Simulation summary

Crystal  Symmetry  Case  measured  Functional  Remark  Result
Cu2 Ni1 Sn1  P4/mmm  -  Cu2 Ni1 Sn1 (Fm-3m): volume = 13.26 Å³/atom (diffraction)  rMS-RPBEl  -  volume 13.5 A^3/atom
Sc4TeSe5  C2  -  -  DFT-PBEsol  -  calculated lowest direct band-gap energy E_dir 0.801 eV
NiPtO4  P-3m1  -1% uniaxial strain along [0001]  -  SCAN0  -  calculated band-gap energy 2.20 eV
La1 O4 Ta1  Cmc2_1  uniaxial strain ε = -1.5% along [100]  -  hybrid DFT (HSE06)  -  calculated band-gap energy 5.06 eV
Ag1 Al3 Mn2  P4/mmm  uniaxial strain ε = -4.5% along [001]  -  PET-OMat-S (machine-learned potential)  -  volume 14.1 A^3/atom
Ag1 Cr2 Ni1  P4/mmm  -  -  DFT (r2SCAN)  -  volume 14.2 A^3/atom
Ag2 S2 Sr1  P-3m1  -  -  DFT-PBEsol  doubtful  average ε∞ 7.870; n∞ (orientational average) 2.805
Ca5 Pt4  C2/m  under biaxial strain of +2.25% in the (001) plane, other dimensions fixed  -  DFT (r2SCAN)  -  E_strain 9.808 meV atom⁻¹; average in-plane stress (tensile positive) 2.855 GPa
ordered CdAlSi0.5Ge0.5O4F  C2  uniaxial strain ε = -1.6% along [010]  -  DFT (r2SCAN)  -  E_strain 2.251 meV atom⁻¹; uniaxial stress (+ tensile, − compressive) -4.128 GPa
Ga6TeSe2S3  P3m1  +1.5% uniaxial strain along [1-100], other dimensions held  -  HSE06+D3  -  calculated band-gap energy 0.78 eV
Al1 K1 S1 Se1  P1  -  -  DFT-PBEsol  -  formation energy per atom -1.19 eV atom⁻¹
MgCdTe2  R3m  -  -  DFT (r2SCAN)  -  formation energy per atom -0.81 eV atom⁻¹